First-principles data

Q: What does DFT (PBEsol) give for delafossite cuprous aluminate (R$\bar{3}$m) (-1% uniaxial strain along [0001]) (remark: without LO-TO splitting)?
A: The ω$_{max}$(Γ) is 770 cm-1.
When unstrained CuAlO2 (delafossite, R-3m) is measured, the highest zone-centre phonon is 767 cm⁻¹ (powder, Raman spectroscopy).

Q: What does DFT (PBEsol) give for Hf$_3$PbO$_8$ (Immm) (-1% biaxial strain in the (001) plane)?
A: The total (electronic + ionic) dielectric constant is 25.0.

Task: estimate the HSEsol result for Hf$_2$PdSi$_2$ (Immm).
Answer: minimum optical phonon frequency ω$_{min}$ at the Γ point (imaginary modes negative) 123.7 cm-1

Task: estimate the HSE12 result for Ge$_7$C (Amm2) (+1.6% biaxial strain in the (001) plane).
Answer: theoretical VBM–CBM gap 0.00 eV